DFT results

compound, symmetry, system, method, remark, maximum zone-center phonon frequency (no LO-TO splitting) [1/cm], observed
RbICl2, R-3m, -, r²SCAN, without LO-TO splitting, 261, -
alpha-vanadium(V) oxide, -, -, r²SCAN, without LO-TO splitting, 1055, highest zone-centre phonon 992 cm⁻¹ (Raman spectroscopy)
rhombohedral Ba2PI, "R-3m, no. 166", -, PBEsol, without LO-TO splitting, 207, -
orthorhombic Ba2P, "Pnnm, no. 58", -, HSE06, without LO-TO splitting, 189, -
8H-SiC, P63mc, -1.5% uniaxial strain along [0001], r²SCAN, without LO-TO splitting, 988, "unstrained SiC (3-layer polytype, F-43m): highest zone-centre phonon 795 cm⁻¹ (Raman)"
Cu3Au-type VIr3, -, at a pressure of 9 GPa, BEEF-vdW, without LO-TO splitting, 188, -
Zr3TiO, Pm-3m, -, WC, without LO-TO splitting, 523, -
tau-manganese aluminum, -, -1.6% biaxial strain parallel to (110), SevenNet-l3i5 (machine-learned potential), without LO-TO splitting, 323, -
tetragonal BaCu2O4, "I4_1/a, no. 88", -, PET-OMat-S (machine-learned potential), without LO-TO splitting, 639, -
hexagonal La3CuSnSe7, "P6_3, no. 173", +1.2% biaxial strain parallel to (0001), r²SCAN, without LO-TO splitting, 263, -
PtNiCu6, P4/mmm, -, MACE-MPA-0 (machine-learned potential), without LO-TO splitting, 234, -
cubic CaAlF6, "Fm-3m, no. 225", uniaxially strained by -0.75% along [111], vdW-DF-cx, without LO-TO splitting, 587, -
monoclinic YNaO2, "C2/m, no. 12", -, PBEsol, doubtful: it relaxed to a cell whose proportions differ from the given one's by over 8%; without LO-TO splitting, 474, -
rhombohedral carbon, "R-3m, no. 166", -, LDA, "doubtful: the k-mesh, or the interpolation on it, may be too coarse; without LO-TO splitting", 1608, "C (diamond, Fd-3m): highest zone-centre phonon 1332 cm⁻¹ (single crystal, T2g, Raman)"
monoclinic Ba2OBrI, "C2/m, no. 12", in the Sr2OBrI lattice, PBEsol, without LO-TO splitting, 434, -
tetragonal Cd4SnTe5, "I4/mmm, no. 139", -, PBEsol, without LO-TO splitting, 127, -
Ba2AuTlO4, P4/mmm, -, MACE-MPA-0 (machine-learned potential), without LO-TO splitting, 570, -
TiSiC2, P-4m2, +0.8% uniaxial strain along [100], r²SCAN, without LO-TO splitting, 769, -
trigonal CrGa2O4, "P-3m1, no. 164", -, r2SCAN+rVV10, without LO-TO splitting, 602, -
trigonal Ga2BSb3, "P3m1, no. 156", -, PBEsol, without LO-TO splitting, 543, -
tetragonal Y2FeZnC, "P4/mmm, no. 123", uniaxially strained by +3.6% along [110], PET-OMat-S (machine-learned potential), without LO-TO splitting, 726, -
tetragonal HfTiPd, "P4/nmm, no. 129", in the HfTiCu lattice, r²SCAN, without LO-TO splitting, 313, -
tetragonal TiPtZn, "P4mm, no. 99", -, PET-OMat-S (machine-learned potential), without LO-TO splitting, 271, -
tiemannite (mercury selenide), -, -1.5% axial strain along [111] at fixed cross-section, N12, without LO-TO splitting, 122, "unstrained HgSe (F-43m): highest zone-centre phonon 133 cm⁻¹ (90 K, Raman scattering)"
monoclinic InSb3STe5, "Pm, no. 6", in the BiSb3STe5 lattice, r2SCAN+D3(BJ), without LO-TO splitting, 192, -
rhombohedral Ta4W, "R-3m, no. 166", -, HSE06, without LO-TO splitting, 176, -
rhombohedral CdSiF6, "R-3, no. 148", +2% biaxial strain parallel to (10-10), SevenNet-0 (machine-learned potential), without LO-TO splitting, 670, -
PdNi5, Cmmm, -, MACE-MPA-0 (machine-learned potential), without LO-TO splitting, 247, -
orthorhombic RuGa2, "Fddd, no. 70", +1% biaxial strain parallel to (100), PBEsol, without LO-TO splitting, 283, -
trigonal Rh2In2Sn, "P-3m1, no. 164", -, PBEsol, without LO-TO splitting, 201, -
tetragonal SrLi2SiTe4, "I-42m, no. 121", +0.8% biaxial strain parallel to (001), PBEsol, without LO-TO splitting, 349, -
tetragonal ZrVSi, "P4/nmm, no. 129", -, PBEsol, without LO-TO splitting, 384, -